Computed values

| Formula | Space group | Functional | Calculated bandgap [eV] | experiment |
|---|---|---|---|---|
| silver tantalum oxide (Ag₂Ta₄O₁₁) | R-3c | r2SCANh | 3.82 | band gap = 3.9 eV (powder) |
| Freon 12 (CCl₂F₂) | Fdd2 | HSE06+D3 | 7.44 | - |
| calcium titanium oxide (CaTi₃O₇) | Pnma | DD-r2SCANH | 5.51 | - |
| ZnAl₂GeN₄ | I-42m | DD-r2SCANH with spin-orbit coupling | 4.89 | - |
| lanthanum gold oxide (LaAuO₂) | R-3m | r²SCAN | 2.86 | - |
| hexagonal bismuth orthophosphate | P3₁21 | HSE06 | 5.77 | BiPO4 (P21/c): optical gap = 3.8 eV (from a Tauc plot for an indirect gap, at an unstated temperature, by diffuse reflectance, on a powder) |
| intermetallic Ti₂TcNi | Fm-3m | r²SCAN | 0.00 | - |
| MgBe2Se3 | Cc | HSE06 | 3.53 | - |